Calculated properties

Crystal & Space group & Case & Method & Volume per atom [Å³/atom] & lab value \\
\hline
BaFeLa$_{2}$ & R$\bar{3}$m & - & PET-OMat-S (machine-learned potential) & 36.8 & - \\
Mg2CoAl & P63/mmc & - & SevenNet-l3i5 (machine-learned potential) & 16.8 & - \\
Cu$_{4}$O$_{6}$PbSr & C2/m & -1.5% axial strain in the [100] direction & SevenNet-0 (machine-learned potential) & 13.7 & - \\
AcBiCd$_{2}$O$_{6}$ & R3 & R3-type order, 50% pairs of dissimilar atoms & PBEsol & 14.5 & - \\
HgPb$_{2}$SnTe$_{4}$ & R$\bar{3}$m & - & PBEsol & 31.2 & - \\
F$_{6}$MnNa$_{2}$ & P$\bar{3}$1m & ferromagnetic (0001) planes stacked antiferromagnetically & HSE06 & 12.6 & - \\
Sc3Au2Ga4 & C2/m & - & r2SCAN+SOC & 18.1 & - \\
Sr2MoCdO6 & Fm-3m & - & PBEsol & 13.7 & - \\
Ag$_{4}$Ge$_{3}$Sr & P4/mmm & - & PBEsol & 20.1 & - \\
Ge$_{6}$Se$_{5}$Te & C2/m & -2% equibiaxial strain in (010) & r2SCAN & 22.7 & - \\
titanium (Ti) & R$\bar{3}$m & - & EAM (force field) & 17.9 & Ti (P63/mmc): volume = 17.64 Å³/atom (diffraction) \\
NSc$_{2}$YZn & P4/mmm & - & PBEsol & 18.0 & - \\